First-principles data

At the r2SCAN level, monoclinic Ti(SeO₃)₂ (P2₁/c, No. 14) shows a volume of 14.1 Å³/atom. In experiments on it, the volume is 13.75 Å³/atom (diffraction).

At the r2SCAN, of the electrons alone, at long wavelengths level, K2TeI2Cl4 (I4/m) shows a birefringence of 0.301 and a refractive index of 1.960.

According to an optimally tuned hybrid with spin-orbit coupling, rhombohedral Rb₆(TeO₃)TeF₂ (R3m, No. 160) has a theoretical band gap of 4.23 eV.

At the r2SCAN level, LaAgSb2 (P4/nmm) shows a formation energy of -0.85 eV/atom.

According to LDA against the same mixture, BaAgH (Cmcm) (compare: mixture) has an energy in LDA above the mixture of its competing phases of 91 meV per atom.

At the r2SCAN level, monoclinic SnGeOs₂S₂ (Pm, No. 6) shows a net magnetic moment of 0.00 μB/atom.

At the r2SCAN+D4 level, Bi2Te (P-3m1) shows a formation energy of -0.15 eV/atom.

At the r2SCAN level, SrBiAlO4 (Cm) shows a net magnetic moment of 0.00 μB/atom.

At the r2SCAN+rVV10, for the best-conducting or the mean polarisation level, BiNbSe2 (P-6m2) shows an energy of the lowest plasmon for the best-conducting or the mean polarisation of 1.68 eV.

According to a learned potential, Reuss's bound at 300 K, on a structure that the potential relaxed and DFT didn't, rhombohedral Pd₂Cu₃Zn₄In (R-3m, No. 166) has a Reuss bulk modulus at 300 K by a learned potential of 120.6 GPa.

At the HSE06 level, LiNO3·H2O (P1) shows a theoretical band gap of 5.53 eV.

At the r2SCAN level, Ca2AuN (Cmcm) shows a density of 6.14 g/cm³, an energy above competing phases of -35 meV/atom and a states at Fermi level of 0.08 per eV per atom.

According to r2SCAN, tetragonal calcium digermanide (I4₁/amd, No. 141) has a density of 4.47 g/cm³ and a states at Fermi level of 0.35 per eV per atom.

According to the Bethe-Salpeter equation (on r2SCAN's bands, from G0W0's gap), tetragonal KH₄ClF₄ (P4/nbm, No. 125) has a theoretical photon energy of the first bright exciton (counted from G0W0's gap) of 8.35 eV.

At the r2SCAN level, cubic barium metatitanate (Pm-3m, No. 221) shows a density of 6.08 g/cm³, an energy above competing phases of 9 meV/atom and a cohesive energy of 6.45 eV/atom. As measured, BaTiO3 (Pm-3m) has a density of 6.02 g/cm³ (cubic).

At the r2SCAN level, orthorhombic Sn₂SCl₂ (Fdd2, No. 43) shows a formation energy of -0.80 eV/atom.